First-principles data

AgZrO3 (No. 2) by r²SCAN => V/N 14.1 Å3/atom
Zr2GeSiTe2 (P-4m2) by GGA-PBEsol => V/N 21.0 Å3/atom
Rb4LiSn2VO7 (No. 160) by r²SCAN+rVV10 => V/N 20.9 Å3/atom
MnNiSi (P-62m) by r²SCAN => V/N 12.1 Å3/atom
Ca2NH (No. 62) by revTPSS => V/N 15.5 Å3/atom; vs lab value: Ca2NH (Fd-3m): volume = 16.28 Å³/atom (293 K, diffraction)
In6AsP5 (No. 21) by r²SCAN+rVV10 => V/N 25.9 Å3/atom
CsZr12Si12Te7Se5I (No. 38) by r²SCAN => V/N 23.2 Å3/atom
ZnMnTeO6 (No. 149) by r²SCAN+U => V/N 10.7 Å3/atom
NaNb9C6S6 (No. 162) by r²SCAN => V/N 15.5 Å3/atom
NbMo2O8F (No. 9) by HSE06+D3 => V/N 13.5 Å3/atom
MgHgTe2 (I-42d) by r²SCAN+rVV10 => V/N 34.0 Å3/atom
RbKU2O6 (No. 225) by r²SCAN => V/N 16.1 Å3/atom
Cs2NdYTe4 (No. 10) by r²SCAN => V/N 41.0 Å3/atom
Zn11Fe6Sn6O32 (No. 155) by r²SCAN+U => V/N 11.5 Å3/atom
Ga3Al5Sb8 (P-4) by r²SCAN+rVV10 => V/N 28.9 Å3/atom
Ga2Mo6N9 (P-62m) by r²SCAN => V/N 12.7 Å3/atom